Simulation summary

We ran WC on In5AlP4As2 (P3m1, No. 156) (remark: doubtful: it includes the strain energy of another functional's geometry) and found that its formation enthalpy is -0.24 eV/atom.
When Zn2Si (Immm, No. 71) is calculated with GGA-PBEsol (remark: doubtful: two programs disagree under PBEsol), the Fermi velocity averaged over the Fermi surface is 12.65 10⁵ m/s, the polycrystalline Poisson's ratio ν (Hill average) is 0.414 and the longitudinal sound velocity vl (polycrystalline) is 4.083 km s⁻¹.
We ran SevenNet-0 (machine-learned potential) on AgPt2Cu (Pmmm, No. 47) and found that its arithmetic mean of the Voigt and Reuss shear moduli is 39.40 GPa, its Young's modulus (Voigt–Reuss–Hill average) is 109.8 GPa, its polycrystalline Poisson's ratio ν (Hill average) is 0.393, its longitudinal sound velocity vl (polycrystalline) is 3.855 km s⁻¹, its isotropic aggregate VS is 1.616 km s⁻¹ and its θD^el is 218.5 K.
When RbSnP (R3m) is calculated with r²SCAN, the directionally averaged hole effective mass (harmonic mean) is 0.368 mₑ.
When Ba2MgSe2Cl2 (I4/mmm, No. 139) is calculated with r²SCAN, the theoretical Eg is 2.62 eV.
When Rb2AuI (R-3m) is calculated with GGA-PBEsol (remark: doubtful), the directionally averaged hole effective mass (harmonic mean) is 4.944 mₑ.
When ZnCdSe2 (P-4m2) is calculated with r²SCAN, the average κL at room temperature is 7.258 W/(m K), the lattice thermal conductivity κ⊥ (normal to c) at room temperature is 7.503 W/(m K), the c-axis lattice thermal conductivity at room temperature is 6.770 W/(m K) and the lattice thermal conductivity (κxx + κyy + κzz)/3 at room temperature with one isotope per element is 7.440 W/(m K).
We ran PET-OMAD-S (machine-learned potential) on TlAlPAs (R3m) (remark: without LO-TO splitting) and found that its highest phonon wavenumber at q = 0 (without LO–TO splitting) is 402 cm⁻¹.
When SrPt2Cd3 (P6/mmm, No. 191) is calculated with r²SCAN+SOC, the density of states within about 0.2 eV of the Fermi energy is 0.383 states/eV per atom.
We ran r²SCAN on Al2B2P3As (P3m1, No. 156) (shear strain of +4.5% between the [0001] and [11-20] directions) and found that its theoretical Eg is 0.29 eV.
When Ti2SiGe (Amm2, No. 38) is calculated with HSE (remark: doubtful: it includes the strain energy of another functional's geometry), the formation enthalpy is -0.72 eV/atom.
When Hg8S6SeTe (R3m) is calculated with GGA-PBEsol, the lowest optical phonon frequency at Γ (imaginary shown as negative) is 11.96 cm⁻¹.
We ran evGW0@PBEsol on NaLi3TiS4 (P-43m, No. 215) and found that its theoretical Eg is 5.45 eV.
We ran GGA-PBEsol on TiWN2 (I4_1/amd, No. 141) and found that its formation enthalpy is -0.99 eV/atom.
When CdHg3S3Se (R3m, No. 160) is calculated with r²SCAN (remark: without LO-TO splitting), the highest phonon wavenumber at q = 0 (without LO–TO splitting) is 278 cm⁻¹.
We ran GGA-PBEsol on HfPdAl2 (P4/mmm, No. 123) and found that its atomic volume is 16.3 A^3/atom.
When PbZrO3 (P21/m) (at 12 GPa) is calculated with r²SCAN+rVV10, the theoretical direct band gap is 3.360 eV.
When thallium fluoride (P4/nmm, No. 129) is calculated with LDA, the atomic volume is 18.9 A^3/atom. Experimentally, it has a volume of 21.91 Å³/atom (diffraction).
When Li2SiS3 (Cmc2_1, No. 36) (under 2 GPa pressure) is calculated with r²SCAN, the ε(0) is 6.5.
When MnFePtAl (F-43m, No. 216) is calculated with MS0, the atomic volume is 12.9 A^3/atom.
We ran HSE on Sr2Co3Ge (R-3m, No. 166) (remark: doubtful: the cell isn't fully relaxed) and found that its magnetic moment per atom is 0.80 μB/atom.
When VRuCoSi3 (R3m) (-1% biaxial strain in the (0001) plane) is calculated with r²SCAN, the cell length a is 3.788 angstrom, the c lattice constant is 19.99 angstrom, the mass density is 5.920 g/cm³, the average distance from each atom to its closest neighbor is 2.315 angstrom, the minimum first-shell coordination distance d_min of Si is 2.248 angstrom and the longest Si bond length in the first coordination shell is 2.737 angstrom.
We ran r²SCAN+D3(BJ) on ZrHf2S2Se4 (P3m1, No. 156) and found that its directionally averaged hole effective mass (harmonic mean) is 0.290 mₑ.
We ran WC on Cs2AgRhCl6 (Fm-3m, No. 225) (at the lattice parameters of Cs2KRhCl6) and found that its theoretical direct band gap is 0.358 eV.
We ran r²SCAN+D3(BJ) on InBiS (C2/m, No. 12) and found that its cell length a is 12.46 angstrom, its b-axis length is 4.084 angstrom, its c lattice constant is 7.850 angstrom, its mass density is 6.541 g/cm³, its average distance from each atom to its closest neighbor is 2.663 angstrom and its mean nearest-neighbour (NN) distance of bismuth for a coordination number of 3 is 2.965 angstrom.
We ran AM05 on Rb2TlSbO4 (Imm2, No. 44) (remark: doubtful) and found that its directionally averaged hole effective mass (harmonic mean) is 1.222 mₑ.
When In5PSb4 (R3m, No. 160) (ε_biax = -1.5% in the (0001) plane) is calculated with HISS, the strain energy is 5.136 meV/atom and the average of the two in-plane principal stresses (tension taken as positive) is -1.735 GPa.
We ran HSE06+D3(BJ) on Ca2CuZn (R3m, No. 160) and found that its lowest optical phonon frequency at Γ (imaginary shown as negative) is 107.1 cm⁻¹.
We ran r²SCAN+D3(BJ)-ATM on cadmium metagermanate ilmenite (R-3, No. 148) (remark: without LO-TO splitting) and found that its highest phonon wavenumber at q = 0 (without LO–TO splitting) is 709 cm⁻¹.
We ran HSE on MgAgGaTe3 (Cm, No. 8) and found that its me* is 0.14 mₑ.
We ran r²SCAN on CsSrH2F (P4/mmm, No. 123) (ε_biax = +3% in the (001) plane) and found that its cell length a is 4.992 angstrom, its c lattice constant is 4.731 angstrom, its mass density is 3.402 g/cm³, its average distance from each atom to its closest neighbor is 2.632 angstrom, its minimum first-shell coordination distance d_min of F is 2.366 angstrom and its longest F bond length in the first coordination shell is 2.366 angstrom.
We ran r²SCAN on MgCdZn2O4 (Pmm2, No. 25) and found that its lowest optical phonon frequency at Γ (imaginary shown as negative) is 73.83 cm⁻¹, its average κL at room temperature is 14.80 W/(m K) and its lattice thermal conductivity (κxx + κyy + κzz)/3 at room temperature with one isotope per element is 15.57 W/(m K).